DFT (PBEsol) run on Ag1 Ca1 (space group Cmcm, no. 63) (remark: without LO-TO splitting) finished: highest optical phonon frequency at Γ = 181 cm^-1
BEEF-vdW run on Ti1 V5 (space group P2/m, no. 10) finished: mean atomic volume = 14.1 Å³ per atom
B3PW91 run on Al3 As1 P1 Sb1 (space group C222, no. 21), -3% strain along the [010] axis, no transverse cell relaxation finished: calculated minimum direct band gap = 2.194 eV
PET-MAD-S 1.6 (machine-learned potential) run on N3 Sc1 Zr2 (space group P3̄m1, no. 164) finished: mean atomic volume = 11.8 Å³ per atom
hybrid DFT (HSE06) run on ordered TaGe₀.₇₅Sn₀.₂₅ (space group R3m, no. 160) finished: mean atomic volume = 19.4 Å³ per atom
DFT (r2SCAN) run on Lu1 Mg3 Y2 (space group P4/mmm, no. 123) finished: mean atomic volume = 27.1 Å³ per atom
hybrid DFT (HSE06) run on Al2 In1 N3 (space group P3m1, no. 156), ε_biax = +2.25% in the (101̄0) plane finished: calculated minimum direct band gap = 1.870 eV
AM05 run on Ba1 Nb2 O6 (space group C2/m, no. 12) finished: formation energy from the elements = -2.90 eV atom⁻¹
DFT (PBEsol) run on KIrS2 (space group R-3m) finished: m_e* = 0.38 m_0
PET-MAD-S 1.6 (machine-learned potential) run on Ag1 Ba2 I6 Tl1 (space group R3, no. 146) finished: bulk modulus = 17 GPa
DFT (r2SCAN) run on In2 Ni1 Pd1 (space group P4/mmm, no. 123), sheared by +2.25% between the [001] and [100] axes finished: DOS within ~0.2 eV of E_F = 0.379 states/eV per atom, average v_F = 8.314 10⁵ m/s, E_strain = 1.536 meV/atom, shear stress τ = 1.349 GPa
SOGGA run on D023 Pd₃In finished: mean atomic volume = 15.5 Å³ per atom
PBEsol+D3(BJ) run on CsBaN3O6 (space group R3) finished: formation energy from the elements = -1.17 eV atom⁻¹
DFT (PBEsol) run on Bi1 O1 P1 Sr4 (space group I4mm, no. 107) finished: elastic stiffness constant C33 = 78.06 GPa, elastic stiffness constant C44 = 25.31 GPa, VRH Poisson's ratio = 0.235, polycrystalline longitudinal sound velocity = 4.040 km/s, transverse sound velocity v_t of the polycrystalline aggregate = 2.377 km/s, θ_D from elastic constants = 256.6 K
DFT (PBEsol) run on Ag2 In4 Ni1 (space group R3̄m, no. 166) finished: formation energy from the elements = 0.00 eV atom⁻¹
hybrid DFT (HSE06) run on B2 Mo1 (space group Pmmn, no. 59) finished: softest optical mode frequency at q = 0 (negative if unstable) = 239.9 cm^-1
DFT (PBEsol) run on In1 La2 N1 Sr1 (space group P4/mmm, no. 123) finished: mean atomic volume = 26.6 Å³ per atom
PET-MAD-S 1.6 (machine-learned potential) run on Bi1 Cd1 Cs1 (space group P4/nmm, no. 129) finished: softest optical mode frequency at q = 0 (negative if unstable) = 33.56 cm^-1
DFT (r2SCAN) run on Nb1 O1 S5 Sn1 Ta1 (space group Cm, no. 8) finished: formation energy from the elements = -1.12 eV atom⁻¹
vdW-DF2 run on ordered Si₀.₅Ge₀.₁₂₅Sn₀.₃₇₅ (space group Cm, no. 8) finished: DOS within ~0.2 eV of E_F = 0.057 states/eV per atom
r2SCANh run on Al2 As2 In1 N1 (space group P3m1, no. 156), ε_biax = -1.5% in the (0001) plane (remark: doubtful: the k-mesh, or the interpolation on it, may be too coarse) finished: calculated E_gap = 0.19 eV
DFT (r2SCAN) run on Ag2 Li1 Nb1 S4 (space group P4̄2m, no. 111) finished: formation energy from the elements = -0.84 eV atom⁻¹
MACE-MPA-0 (machine-learned potential) run on auricupride (AuCu₃) finished: mean atomic volume = 13.6 Å³ per atom [observed: volume 13.08 Å³/atom (diffraction)]
DFT (PBEsol) run on Ni1 Si2 W1 (space group Cm, no. 8) finished: bulk modulus = 217 GPa
vdW-DF-cx run on Cd2 Mn1 S3 (space group P6₃mc, no. 186) (remark: not the ground state) finished: net magnetic moment μ = 0.83 Bohr magnetons per atom
HSE12+SOC run on GeSbTe3 (space group P21/m) finished: calculated E_gap = 0.00 eV
r2SCAN+rVV10 run on Mg1 O6 Pd3 (space group Cmmm, no. 65) (remark: doubtful) finished: hole eff. mass (directional harmonic avg.) = 1.454 m_0
hybrid DFT (HSE06) run on Ta2MoC2Si (space group I4mm) finished: calculated E_gap = 0.00 eV
MS2 run on B2 Pt6 Y1 (space group P6/mmm, no. 191), in the unit cell of CaPt₆B₂ finished: DOS within ~0.2 eV of E_F = 0.288 states/eV per atom
MACE-MPA-0+D3(BJ) (machine-learned potential) run on Cu3 O2 Tl1 (space group P2, no. 3) finished: mean atomic volume = 15.8 Å³ per atom
r2SCAN+D3(BJ)-ATM run on ordered BaSn₀.₂₅Ge₀.₇₅O₃ (space group P1, no. 1) finished: ε_∞ (isotropic average) = 3.169, polarization-averaged long-wavelength refractive index = 1.780
MACE-MPA-0 (machine-learned potential) run on MnTiF6 (space group Fm-3m), -1% uniaxial strain along [111] finished: mean atomic volume = 16.3 Å³ per atom